Calculated properties

| crystal | space group | system | experiment | theory | result |
|---|---|---|---|---|---|
| fcc Rh | - | - | a = 3.805 Å (fcc), density 12.44 g/cm³ (at STP) | DFT-PBEsol | cell parameter a 3.779 Å; theoretical density 12.66 g cm⁻³; mean nearest-neighbour distance 2.672 Å; minimum first-shell distance around Rh 2.672 Å; distance from Rh to its farthest first-shell neighbor 2.672 Å |
| SnHf3Se2S6 | - | atomically thin sheet | - | DFT-PBEsol | cell parameter a 7.329 Å; unit-cell edge length b 12.66 Å; mean nearest-neighbour distance 2.564 Å; height difference Δz between the highest and lowest atoms 3.285 Å; minimum first-shell distance around Hf 2.533 Å; distance from Hf to its farthest first-shell neighbor 2.674 Å |
| SnBaO2S | P4/mmm | at a pressure of 1.5 GPa | - | DFT-PBEsol | cell parameter a 4.221 Å; c-axis lattice parameter 4.935 Å; theoretical density 6.047 g cm⁻³; mean nearest-neighbour distance 2.356 Å; minimum first-shell distance around Sn 2.110 Å; distance from Sn to its farthest first-shell neighbor 2.110 Å |
| MnCr2Zn2O8 | P21/c | - | - | PBE+U | cell parameter a 5.353 Å; unit-cell edge length b 8.803 Å; c-axis lattice parameter 8.857 Å; β (conventional cell) 118.0 degrees |
| PtHfS4 | P2/m | - | - | r2SCAN+D3(BJ) | cell parameter a 5.777 Å; unit-cell edge length b 3.589 Å; c-axis lattice parameter 5.928 Å; theoretical density 6.782 g cm⁻³; mean nearest-neighbour distance 2.437 Å; β (conventional cell) 91.69 degrees |
| Mo3Fe3AlGe | Pm | +2.4% biaxial strain in the (010) plane | - | DFT-PBE | cell parameter a 5.493 Å; unit-cell edge length b 4.336 Å; c-axis lattice parameter 5.547 Å; theoretical density 8.007 g cm⁻³; mean nearest-neighbour distance 2.609 Å; minimum first-shell distance around Fe 2.551 Å |
| Y3Ge6N11 | P4bm | +1.5% biaxial strain in the (001) plane | - | DFT-PBEsol | cell parameter a 10.38 Å; c-axis lattice parameter 5.084 Å; theoretical density 5.188 g cm⁻³; mean nearest-neighbour distance 1.906 Å; minimum first-shell distance around N 1.788 Å; distance from N to its farthest first-shell neighbor 1.873 Å |
| Nb4CN3 | Pmm2 | - | - | DFT-PBE | cell parameter a 3.014 Å; unit-cell edge length b 11.02 Å; c-axis lattice parameter 5.213 Å; theoretical density 8.162 g cm⁻³; mean nearest-neighbour distance 2.202 Å; minimum first-shell distance around C 2.189 Å |
| HfNb3O8 | Immm | at 3 GPa | - | DFT-r2SCAN | cell parameter a 6.033 Å; unit-cell edge length b 6.788 Å; c-axis lattice parameter 6.938 Å; theoretical density 6.841 g cm⁻³; mean nearest-neighbour distance 2.013 Å; minimum first-shell distance around Hf 2.081 Å |
| ZrPbSc2O6 | Pmn21 | - | - | DFT-PBE | cell parameter a 7.985 Å; unit-cell edge length b 5.829 Å; c-axis lattice parameter 5.515 Å; theoretical density 6.266 g cm⁻³; mean nearest-neighbour distance 2.134 Å; minimum first-shell distance around O 2.070 Å |
| NiCoW8Si2 | P422 | - | - | DFT-PBEsol | cell parameter a 5.906 Å; c-axis lattice parameter 4.834 Å; theoretical density 16.19 g cm⁻³; mean nearest-neighbour distance 2.480 Å |
| Ga6As5Sb | Cm | - | - | DFT-PBEsol | cell parameter a 21.00 Å; unit-cell edge length b 4.048 Å; c-axis lattice parameter 6.664 Å; theoretical density 5.361 g cm⁻³; mean nearest-neighbour distance 2.462 Å; β (conventional cell) 90.01 degrees |
| delta-MoN | P63mc | - | a = 5.725, c = 5.608 Å (hexagonal, superstructure cell with doubled axes); MoN (hexagonal): density 9.2 g/cm³ (298 K) | DFT-PBEsol | cell parameter a 5.687 Å; c-axis lattice parameter 5.623 Å; theoretical density 9.276 g cm⁻³; mean nearest-neighbour distance 2.133 Å; minimum first-shell distance around Mo 2.118 Å; distance from Mo to its farthest first-shell neighbor 2.204 Å |
| SrZrPd4Ga4 | P4mm | - | - | DFT-PBE | cell parameter a 4.184 Å; c-axis lattice parameter 10.79 Å; theoretical density 7.762 g cm⁻³; mean nearest-neighbour distance 2.626 Å |
| ZnMg2O3 | Immm | (010) in-plane biaxial strain of -0.8% | - | DFT-PBEsol | cell parameter a 2.972 Å; unit-cell edge length b 4.256 Å; c-axis lattice parameter 8.898 Å; theoretical density 4.779 g cm⁻³; mean nearest-neighbour distance 2.091 Å; minimum first-shell distance around Zn 2.125 Å |
| Ti3Zr2N5 | R-3m | - | - | DFT-PBEsol | cell parameter a 3.082 Å; c-axis lattice parameter 37.63 Å; theoretical density 6.377 g cm⁻³; mean nearest-neighbour distance 2.156 Å; minimum first-shell distance around Ti 2.135 Å; distance from Ti to its farthest first-shell neighbor 2.136 Å |
| wurtzite CdTe | P63mc | (0001) in-plane biaxial strain of +0.5% | unstrained CdTe (wurtzite, P63mc): a = 4.57, c = 7.47 Å (298 K), density 5.9 g/cm³ (300 K) | DFT-PBEsol | cell parameter a 4.608 Å; c-axis lattice parameter 7.491 Å; theoretical density 5.786 g cm⁻³; mean nearest-neighbour distance 2.818 Å; minimum first-shell distance around Te 2.818 Å; distance from Te to its farthest first-shell neighbor 2.818 Å |
| WTaS2Se2 | P3m1 | - | - | r2SCAN+D3(BJ) | cell parameter a 3.310 Å; c-axis lattice parameter 12.62 Å; theoretical density 8.141 g cm⁻³; mean nearest-neighbour distance 2.478 Å; minimum first-shell distance around W 2.427 Å; distance from W to its farthest first-shell neighbor 2.540 Å |
| Ni9NdMg2 | R-3m | - | a = 4.896, c = 23.842 Å | DFT-PBE | cell parameter a 4.878 Å; c-axis lattice parameter 23.63 Å |
| Nb2ScYO8 | P1 | -0.5% [010] uniaxial strain | - | DFT-PBE | cell parameter a 5.153 Å; unit-cell edge length b 5.124 Å; c-axis lattice parameter 5.382 Å; theoretical density 5.288 g cm⁻³; mean nearest-neighbour distance 2.013 Å; minimum first-shell distance around Y 2.198 Å |
| BiSn2ScO6 | Imm2 | (001) in-plane biaxial strain of -4.5% | - | DFT-PBE | cell parameter a 5.714 Å; unit-cell edge length b 7.898 Å; c-axis lattice parameter 6.884 Å; theoretical density 6.279 g cm⁻³; mean nearest-neighbour distance 2.062 Å; minimum first-shell distance around O 1.942 Å |
| Hf3Ti3N4 | R32 | at 8 GPa | - | DFT-r2SCAN | cell parameter a 5.329 Å; c-axis lattice parameter 14.77 Å; theoretical density 10.09 g cm⁻³; mean nearest-neighbour distance 2.126 Å; minimum first-shell distance around Hf 2.162 Å; distance from Hf to its farthest first-shell neighbor 2.223 Å |
| Ag5As | R32 | (0001) in-plane biaxial strain of -0.8% | - | DFT-PBEsol | cell parameter a 4.992 Å; c-axis lattice parameter 14.03 Å; theoretical density 10.10 g cm⁻³; mean nearest-neighbour distance 2.863 Å; minimum first-shell distance around As 2.871 Å; distance from As to its farthest first-shell neighbor 2.882 Å |
| GaAlAs2 | P3m1 | - | - | DFT-PBEsol | cell parameter a 4.011 Å; c-axis lattice parameter 6.601 Å; theoretical density 4.452 g cm⁻³; mean nearest-neighbour distance 2.460 Å; minimum first-shell distance around Ga 2.464 Å; distance from Ga to its farthest first-shell neighbor 2.471 Å |